{"formula": "LaMg4Ca3", "sg": "P4/mmm", "case": "neutral vacant Ca site (Va(Ca)) (site 1 of 2), calculated in a cell of 32 atoms", "xc": "mBEEF", "density of states within about 0.4 eV of the Fermi level [states/eV per atom]": 0.896}
{"formula": "β-MoMgO4", "case": "Au substitutional on Mo (Au(Mo)) (site 1 of 2), 1 in every 4 substituted", "xc": "SCAN", "remark": "doubtful", "calculated widest gap near the Fermi level [eV]": 1.689, "experiment": "undoped MoMgO4 (C2/m): band gap 4.97 eV (single crystal, optical absorption edge)"}
{"formula": "(0 1 0)-oriented CuCa2Ge2 surface", "sg": "C2/m", "case": "8.6 Å thick film", "xc": "DFT-LDA", "density of states within about 0.2 eV of the Fermi level [states/eV per atom]": 0.457}
{"formula": "(11-20)-oriented GaPt2Mg4Ge surface", "sg": "P-6m2", "case": "8.7 Å thick film", "xc": "hybrid DFT (HSE06)", "calculated band gap [eV]": 0.00}
{"formula": "(1 0 0)-oriented SnAuAs surface", "sg": "C2", "case": "16.7 Å thick film", "xc": "HISS", "remark": "doubtful: it includes the strain energy of another functional's geometry", "surface energy [J/m2]": 0.61}
{"formula": "(1 0 0)-oriented GaAu2MgBa surface", "sg": "I-4m2", "case": "6.6 Å thick film", "xc": "DFT (r2SCAN)", "calculated band gap [eV]": 0.00}
{"formula": "ordered Ga0.4Al0.6N", "sg": "I4/mmm", "case": "Zn substitutional on Al (Zn(Al)) (site 1 of 2), 1 in every 15 substituted", "xc": "DFT (PBEsol)", "remark": "doubtful: the moment doesn't fit the electron count, so bands are partly filled on this k-mesh", "net spin moment of the cell [μB]": 0.655, "largest spin moment on one atom [μB]": 0.048}
{"formula": "(1 1 0)-oriented In5Y4Ba surface", "sg": "P4/mmm", "case": "5.3 Å thick film", "xc": "DFT (r2SCAN)", "surface energy [J/m2]": 0.80}
{"formula": "BiSnAg", "sg": "R-3m", "xc": "DFT (PBEsol)", "density of states within about 0.2 eV of the Fermi level [states/eV per atom]": 0.308}
{"formula": "(1 1 0)-oriented ScSbSe surface", "sg": "P4/nmm", "case": "5.4 Å thick film", "xc": "DFT (r2SCAN)", "surface energy [J/m2]": 0.48}
{"formula": "ZnSeF", "sg": "C2", "xc": "HSEsol", "calculated smallest direct gap [eV]": 2.910}
{"formula": "ScZrIn", "sg": "P63/mmc", "xc": "r2SCAN+SOC", "density of states within about 0.4 eV of the Fermi level [states/eV per atom]": 1.137}